{"compound": "antifluorite Li2O", "system": "16 GPa", "method": "r²SCAN", "mean atomic volume [Å^3/atom]": 7.0, "expt.": "Li2O (Fm-3m) at ambient pressure: volume 8.26 Å³/atom (diffraction)"}
{"compound": "ordered Sn0.75Ge0.25O2", "space_group": "P2", "method": "PBE", "mean atomic volume [Å^3/atom]": 11.9}
{"compound": "SrHfO3", "space_group": "P4mm", "method": "PBE", "remark": "doubtful", "mean atomic volume [Å^3/atom]": 14.1}
{"compound": "Cu2ScGaO4", "space_group": "P-3m1", "method": "MACE-MPA-0 (machine-learned potential)", "mean atomic volume [Å^3/atom]": 12.4}